Magnéli phase V6O11: theory against experiment

Formation energy: calculated: r2SCAN+U -2.493 eV/atom; r2SCANh -2.748 eV/atom; HSE06 -2.636 eV/atom; r2SCAN+rVV10 -2.716 eV/atom; r2SCAN+U+rVV10 -2.499 eV/atom; r²SCAN -2.664 eV/atom | measured: -4096.8 kJ/mol, or -2.4977 eV/atom (formation enthalpy, 298 K); -4099 kJ/mol, or -2.499 eV/atom (formation enthalpy, powder, 298.15 K, combustion calorimetry)
Volume: calculated: r2SCAN+U 10.12 Å³/atom; r²SCAN 9.96 Å³/atom; r2SCAN+U+rVV10 10.04 Å³/atom; HSE06 10.04 Å³/atom; r2SCAN+rVV10 9.88 Å³/atom; r2SCANh 9.99 Å³/atom | measured: 10.00 Å³/atom (diffraction)